Compound & Space group & expt. & Method & Atomic volume [A^3/atom] \\
\hline
β-bismuth monoiodide & No. 12 & volume = 39.78 Å³/atom (diffraction) & r2SCAN+D3(BJ) & 41 \\
In₂CTe & No. 8 & - & revPBE+D3(BJ) & 25 \\
ordered WS₀.₅Se₁.₅ & No. 12 & - & PBE+D3(BJ) & 19 \\
ordered MoS₀.₇₅Se₁.₂₅ & No. 6 & - & rev-vdW-DF2 & 20 \\
W₂Mo₂TeS₃Se₄ & No. 6 & - & PET-OMAD-S+D3(BJ) (machine-learned potential) & 18 \\
CaLa₃ & No. 221 & - & DFT (PBE) & 38 \\
ordered Sn₀.₅Ge₀.₅O₂ & No. 65 & - & DFT (PBEsol) & 11 \\
YHg & No. 221 & volume = 24.92 Å³/atom (diffraction) & PET-MAD-S 1.6 (machine-learned potential) & 26 \\